Simulation summary

When CoSnPF in P4/mmm is calculated with CHGNet 0.3.0 (machine-learned potential), the elastic stiffness coefficient c11 is 43.21 GPa, the elastic stiffness coefficient c12 is 31.76 GPa, the elastic stiffness coefficient c13 is 43.40 GPa, the elastic stiffness coefficient c33 is 176.1 GPa and the elastic stiffness coefficient c44 is -0.59 GPa. When Sn2Ni3 in Pnma is calculated with PET-MAD-S 1.6 (machine-learned potential), the V/N is 14.8 Å³/atom. When TaScO4 in Cmmm is calculated with SevenNet-l3i5 (machine-learned potential), the formation energy from the elements is -3.15 eV/atom. We ran AM05 on Ti2NF2Cl in Pmmm and found that its DOS within ~0.2 eV of EF is 0.421 states/eV per atom. We ran r2SCAN on fluorite-type Sn2Pt and found that its incompressibility is 107 GPa. When CuS in P42/mmc (ε_[110] = +1%, uniaxial) is calculated with PBE, the V/N is 18.4 Å³/atom. In experiments on unstrained CuS (P63/mmc), the volume is 17.04 Å³/atom (diffraction). We ran LDA on BiMoF in P-6m2 and found that its DOS within ~0.2 eV of EF is 0.812 states/eV per atom, its spin polarization near the Fermi level is 50.18 % and its maximum local spin moment is 1.335 Bohr magnetons. We ran PBEsol on Mo4W3 in R3m (ε_[0001] = +0.75%, uniaxial) and found that its mean ε_trans is -0.235 %. We ran PBE on hcp Ru and found that its V/N is 13.8 Å³/atom. As measured, it has a volume of 13.55 Å³/atom (diffraction). When ReMo2NbS8 in Imm2 ((010) plane strained biaxially by +1.5%) is calculated with PBE+D3(BJ), the longest S bond length in the first coordination shell is 2.456 Å and the lattice strain perpendicular to the (010) planes is -0.501 %. When SbO2F in P42/mmc is calculated with SevenNet-0 (machine-learned potential), the V/N is 15.1 Å³/atom. When CrVLi2O4 in C2/m (ε_[001] = -1.5%, uniaxial) is calculated with PET-OMat-S (machine-learned potential), the V/N is 9.3 Å³/atom. When GaInO3 in R-3 is calculated with HSE06@PBE, the calculated direct gap Eg,dir is 3.151 eV. As measured, GaInO3 (β-Ga2O3 type, C2/m) has a band gap of 3.3 eV (approximate). We ran r2SCAN on AgCuAl in P3m1 (at 3 GPa) and found that its DOS within ~0.2 eV of EF is 0.288 states/eV per atom and its average band velocity magnitude at EF is 9.518 10⁵ m/s. We ran PET-MAD-S 1.6 (machine-learned potential) on MoTiN in I-4m2 and found that its V/N is 12.0 Å³/atom. When MoZrN2 in P4/mmm (using the ZrHfN2 cell parameters) is calculated with PBEsol, the DOS within ~0.2 eV of EF is 0.710 states/eV per atom, the average band velocity magnitude at EF is 4.790 10⁵ m/s, the Hill-averaged shear modulus GH is 102.8 GPa, the Hill-averaged Young's modulus is 267.2 GPa, the elastic stiffness coefficient c11 is 351.0 GPa and the elastic stiffness coefficient c12 is 209.7 GPa. We ran PBE0 on MnCdTe2 in Cmmm ((100) plane strained biaxially by +2%) and found that its net magnetic moment μ is 0.02 μ_B/atom. We ran GFN1-xTB (tight binding) on 4H-SiC (ε_biax = +2.4% in the (0001) plane, all other strains zero) and found that its E_strain is 20.07 meV per atom and its avg. in-plane stress (+ = tension) is 11.28 GPa. When Au3Co3Sb2 in P4mm is calculated with PBEsol, the unit cell dimension a is 3.957 Å, the cell length c is 8.025 Å, the D_calc is 13.37 g/cm3 and the mean nearest-neighbour distance is 2.648 Å. We ran MACE-MPA-0 (machine-learned potential) on 3R-InAgO2 and found that its Hill-averaged shear modulus GH is 32.59 GPa, its Hill-averaged Young's modulus is 87.89 GPa, its elastic stiffness coefficient c11 is 134.8 GPa, its elastic stiffness coefficient c12 is 53.69 GPa, its elastic stiffness coefficient c13 is 67.80 GPa and its elastic stiffness coefficient c33 is 268.0 GPa. We ran LDA on rutile GeO2 ((001) plane strained biaxially by +1.6%) and found that its E_strain is 5.309 meV per atom and its avg. in-plane stress (+ = tension) is 5.919 GPa. When FeCs2S2 in Ibam is calculated with PET-OMat-S (machine-learned potential), the frequency of the lowest Γ-point optical mode (negative values denote imaginary frequencies) is 32.56 1/cm. When SrPbAsI in Pmm2 is calculated with PET-OMAD-S+D3(BJ) (machine-learned potential) (remark: without LO-TO splitting), the highest optical phonon frequency at Γ is 188 1/cm. When Nb2TaC3 in C2/m (C2/m-type order, 50% pairs of dissimilar atoms) is calculated with r2SCAN, the calculated E_gap is 0.00 eV. When 4H-Ge (shear strain of +3.6% between the [1-100] and [11-20] directions) is calculated with PBE, the E_strain is 4.403 meV per atom and the shear stress τ is 1.614 GPa. When ordered Ge0.5Si0.5O2 in C2 is calculated with LDA, the shortest center-to-vertex distance in the Si coordination polyhedron is 1.604 Å and the longest Si bond length in the first coordination shell is 1.627 Å. When perovskite BaZrS3 in Pnma (+2% biaxial strain in the (100) plane) is calculated with r2SCAN, the V/N is 25.2 Å³/atom. When CsNa2S3 in Amm2 is calculated with PBE, the CBM effective mass is 0.51 m_0. We ran SevenNet-0 (machine-learned potential) on Co2IrSi6 in I4/mmm and found that its frequency of the lowest Γ-point optical mode (negative values denote imaginary frequencies) is 82.04 1/cm. We ran PBE on ordered In0.5Ga0.5P0.5Sb0.5 in P3m1 ((0001) plane strained biaxially by +1%) and found that its V/N is 28.5 Å³/atom. When AlLaO3 in Imma (under an applied pressure of 4 GPa) is calculated with PBEsol, the CBM effective mass is 0.60 m_0. We ran PET-MAD-S 1.6 (machine-learned potential) on marcasite-type RuP2 in Pnnm and found that its Hill-averaged shear modulus GH is 122.1 GPa, its Hill-averaged Young's modulus is 281.6 GPa, its Poisson's ratio (Hill) is 0.153, its isotropic aggregate VP is 6.955 km s⁻¹, its speed of sound (shear waves, polycrystal) is 4.450 km s⁻¹ and its Debye temperature from elastic constants is 595.0 K.